First-principles data

Formula & Space group & Case & Theory & Result & measured \\
\hline
AlB$_{2}$As$_{3}$ & P$\bar{3}$m1 & P = 3 GPa & PBE+D3(BJ) & a 3.331 Å; lattice constant c 19.32 Å; theoretical density 4.890 g/cm3; mean nearest-neighbour distance 2.066 Å; distance from aluminum to the closest atom in its first coordination shell 2.100 Å; maximum first-shell bond length around aluminum 2.100 Å & - \\
Rb$_{3}$Ca$_{2}$Cl$_{7}$ & I4/mmm & - & GGA-PBEsol & a 5.311 Å; lattice constant c 26.79 Å; theoretical density 2.570 g/cm3; mean nearest-neighbour distance 2.832 Å & - \\
Cd$_{3}$In$_{2}$SiO$_{8}$ & Cm & under biaxial strain of -1% in the (100) plane & GGA-PBE & a 18.31 Å; b lattice parameter 3.318 Å; lattice constant c 6.307 Å; theoretical density 6.309 g/cm3; mean nearest-neighbour distance 2.015 Å; distance from indium to the closest atom in its first coordination shell 2.148 Å & - \\
Nb$_{3}$VO$_{8}$ & Cmmm & +1.2% uniaxial deformation along [001] & r2SCAN meta-GGA & a 6.681 Å; b lattice parameter 6.743 Å; lattice constant c 6.143 Å; theoretical density 5.492 g/cm3; mean nearest-neighbour distance 2.001 Å; distance from vanadium to the closest atom in its first coordination shell 1.985 Å & - \\
zabuyelite (lithium carbonate) & - & under biaxial strain of -1.5% in the (100) plane & GGA-PBE & a 8.414 Å; b lattice parameter 4.941 Å; lattice constant c 6.224 Å; theoretical density 2.067 g/cm3; mean nearest-neighbour distance 1.495 Å; distance from lithium to the closest atom in its first coordination shell 1.895 Å & Li2CO3 (C2/c): a = 8.361, b = 4.977, c = 6.196 Å (298 K, neutron powder diffraction, on the paper's own axes); unstrained Li2CO3 (monoclinic, C2/c): density 2.11 g/cm³ (298 K) \\
HfNiSi2 & Pmn21 & - & GGA-PBE & a 3.865 Å; b lattice parameter 5.694 Å; lattice constant c 5.170 Å; theoretical density 8.562 g/cm3; mean nearest-neighbour distance 2.462 Å; distance from nickel to the closest atom in its first coordination shell 2.373 Å & - \\
LaCrGe$_{3}$ & P6$_{3}$/mmc & -1.5% uniaxial deformation along [11$\bar{2}$0] & GGA-PBE & a 6.206 Å; lattice constant c 5.774 Å; theoretical density 7.118 g/cm3; mean nearest-neighbour distance 2.619 Å; distance from chromium to the closest atom in its first coordination shell 2.502 Å; maximum first-shell bond length around chromium 2.518 Å & unstrained LaCrGe3 (P63/mmc): a = 6.176, c = 5.745 Å (295 K, neutron powder diffraction) \\
strontium stannate (SrSnO$_{3}$) & Imma & - & GGA-PBEsol & a 5.718 Å; b lattice parameter 8.056 Å; lattice constant c 5.773 Å; theoretical density 6.353 g/cm3; mean nearest-neighbour distance 2.147 Å & SrSnO3 (orthorhombic, Pnma): density 6.56 g/cm³ (powder, X-ray density) \\
KTO (KTaO$_{3}$) & Pm$\bar{3}$m & - & GGA-PBEsol & a 3.990 Å; theoretical density 7.006 g/cm3; mean nearest-neighbour distance 2.160 Å; distance from tantalum to the closest atom in its first coordination shell 1.995 Å; maximum first-shell bond length around tantalum 1.995 Å & a = 3.989 Å (perovskite, cubic or pseudocubic cell), density 7.022 g/cm³ (cubic perovskite, calculated from crystal structure) \\
Cs4CdNi3F12 & R-3m & +1.2% biaxial strain in the (0001) plane & r2SCAN meta-GGA & a 6.279 Å; lattice constant c 29.70 Å; theoretical density 5.148 g/cm3; mean nearest-neighbour distance 2.243 Å; distance from cadmium to the closest atom in its first coordination shell 2.266 Å; maximum first-shell bond length around cadmium 2.266 Å & unstrained Cs4CdNi3F12 (R-3m): a = 6.21, c = 30 Å (diffraction) \\
HfMoO5 & Pm & - & GGA-PBE & a 3.965 Å; b lattice parameter 3.796 Å; lattice constant c 6.564 Å; theoretical density 6.037 g/cm3; mean nearest-neighbour distance 1.889 Å; interaxial angle β in the conventional cell 99.34 deg & - \\
AgCuO & Cmcm & under biaxial strain of +1.5% in the (100) plane & GGA-PBEsol & a 4.569 Å; b lattice parameter 5.954 Å; lattice constant c 5.939 Å; theoretical density 7.704 g/cm3; mean nearest-neighbour distance 1.999 Å; distance from oxygen to the closest atom in its first coordination shell 1.826 Å & - \\